First-principles data

ordered Ge₀.₆₂₅Si₀.₃₇₅ (space group No. 8), B replacing Si (B_Si) (site 3 of 3), 1 in 12 by mBJ → theoretical largest energy gap near the Fermi level 1.016 eV, theoretical energy of the lowest unoccupied state relative to the highest occupied state 0.000 eV
SiC (silicon carbide) (space group No. 119), neutral C vacancy (V_C), under +1% of biaxial strain in the (001) plane, 32-atom cell by HSE06+D3(BJ) → theoretical largest energy gap near the Fermi level 1.521 eV, theoretical energy of the lowest unoccupied state relative to the highest occupied state 0.000 eV, M_tot per cell 1.992 Bohr magnetons, maximum spin magnetic moment on a single atom 0.115 Bohr magnetons [measured: undoped SiC (6H, P63mc): band gap 3.03 eV (300 K)]
ilmenite-type zinc metastannate (space group No. 148), Sb replacing Sn (Sb_Sn), 1 in 8 by PBE+D3(BJ) → theoretical largest energy gap near the Fermi level 1.132 eV, theoretical energy of the lowest unoccupied state relative to the highest occupied state 0.000 eV [measured: undoped ZnSnO3 (R-3): band gap 3.7 eV (powder, optical absorption)]
LaSi₂TaO₈ (space group No. 119) by r²SCAN → theoretical largest energy gap near the Fermi level 3.428 eV, theoretical energy of the lowest unoccupied state relative to the highest occupied state 3.428 eV
Mg₂CdZn₃O₆ (space group No. 8), neutral O vacancy (V_O) (site 6 of 6), 24-atom cell by GGA-PBE → theoretical largest energy gap near the Fermi level 0.745 eV, theoretical energy of the lowest unoccupied state relative to the highest occupied state 0.745 eV
GaScO₃ (space group No. 8) by GGA-PBE → theoretical largest energy gap near the Fermi level 2.803 eV, theoretical energy of the lowest unoccupied state relative to the highest occupied state 2.803 eV
cubic perovskite potassium tantalate, Ba replacing K (Ba_K), 25% Ba by GGA-PBEsol → theoretical largest energy gap near the Fermi level 2.274 eV, theoretical energy of the lowest unoccupied state relative to the highest occupied state 0.000 eV [measured: undoped KTaO3 (perovskite, Pm-3m): band gap 3.5 eV]
NbSbO5 (space group Cc), neutral O vacancy (next to 2 Sb), 28-atom cell by optB88-vdW → theoretical largest energy gap near the Fermi level 1.531 eV, theoretical energy of the lowest unoccupied state relative to the highest occupied state 1.531 eV
Mg₂ZnO₃ (space group No. 10), neutral O vacancy (V_O) (site 3 of 4), 24-atom cell by HSE06@PBE → theoretical largest energy gap near the Fermi level 2.459 eV, theoretical energy of the lowest unoccupied state relative to the highest occupied state 2.459 eV
Al4SbAs3 (space group P-43m), Se substituting for Sb, 1 in 4 by r²SCAN → theoretical largest energy gap near the Fermi level 1.092 eV, theoretical energy of the lowest unoccupied state relative to the highest occupied state 0.000 eV
GeIn3SbSe7 (space group P3m1), neutral Se vacancy (site 4 of 7), 36-atom cell by TPSS → theoretical largest energy gap near the Fermi level 0.230 eV, theoretical energy of the lowest unoccupied state relative to the highest occupied state 0.000 eV
Na₂Be₃S₄ (space group No. 187), neutral interstitial O atom (Oᵢ), 27-atom cell by HSE06@PBE → theoretical largest energy gap near the Fermi level 3.706 eV, theoretical energy of the lowest unoccupied state relative to the highest occupied state 3.706 eV